Simulation summary

Co4RhGa8 [P4/mmm], (110) surface
functional: DFT-r2SCAN
work function: 4.48 eV

rhombohedral C2Mn2Nb [R-3m]
functional: DFT-r2SCAN
shear modulus: 124 GPa
Young's modulus: 307 GPa

orthorhombic O6V2Zn [Pbcn]
functional: r2SCAN+rVV10
calculated band gap: 2.44 eV
observed: O6V2Zn (C2/m): band gap = 2.09 eV (powder, diffuse reflectance)

cubic AlMnRuTi [F-43m]
functional: DFT-r2SCAN
magnetic moment: 0.00 μB per atom

monoclinic Li2PtSe5Te [P21/c], treated as non-magnetic
functional: DFT-r2SCAN
volume: 21.8 Å³ per atom

orthorhombic NiPd3 [Cmmm]
functional: DFT-r2SCAN
density: 11.09 g/cm³
cohesive energy: 4.22 eV/atom

orthorhombic Cu2O6RhTi [Pnnm]
functional: DFT-r2SCAN
volume: 10.5 Å³ per atom

hexagonal MnN2Ti [P63mc]
functional: DFT-r2SCAN
bulk modulus: 194 GPa

trigonal NbS3V [P321]
functional: r2SCAN+rVV10
formation energy: -1.36 eV per atom

triclinic Ca2FeNbO6 [P1]
functional: DFT-r2SCAN
calculated band gap: 0.90 eV

orthorhombic Ag2AlInO4 [Pbcn]
functional: DFT-r2SCAN
volume: 12.7 Å³ per atom

AlB2-type TiB2 [P6/mmm]
functional: DFT-r2SCAN
bulk modulus: 261 GPa
observed: bulk modulus = 244 GPa

hexagonal MgMo3N6V(11-20) [P-6c2]
functional: DFT-PBEsol
surface energy: 2.46 J/m²

tetragonal CdO5Zn4 [I-4]
functional: DFT-r2SCAN
volume: 12.6 Å³ per atom

orthorhombic NaO4SiYb [Pnma]
functional: DFT-HSE06
calculated least direct gap: 4.88 eV

rhombohedral GaSnTe [R-3m]
functional: r2SCAN+rVV10
density: 5.44 g/cm³
energy above competing phases: 78 meV/atom
cohesive energy: 3.20 eV/atom
states at Fermi level: 0.05 per eV per atom

triclinic Co2GeO6Sr [P-1], treated as non-magnetic
functional: r2SCAN+U
formation energy: -1.87 eV per atom

MgNiFeSnSe4 [Pm]
functional: r2SCAN+rVV10
volume: 21.8 Å³ per atom

rhombohedral Bi2Hf3Ta3(10-14) [R32]
functional: DFT-r2SCAN
surface energy: 1.35 J/m²

K8MnGa4Al3O16(OH)4 [P1]
functional: DFT-HSE06
calculated least direct gap: 1.91 eV
calculated band gap with spin-orbit coupling: 1.91 eV

monoclinic F3Fe [P21/m]
functional: LDA+U, by the generalised Bloch theorem
gain of a spin spiral over the lowest collinear order, by the generalised Bloch theorem: 3.5 meV per magnetic atom
period of the spin spiral, by the generalised Bloch theorem: 20 Å

double perovskite Ba2MgO6Te
functional: DD-r2SCANH with spin-orbit coupling
calculated band gap: 5.30 eV

rhombohedral Co4Fe3(11-20) [R-3]
functional: DFT-r2SCAN
work function: 4.51 eV

monoclinic O10Rh3V2 [P21/c]
functional: DFT-r2SCAN
remark: the magnetic order is undecided
magnetic moment: 0.07 μB per atom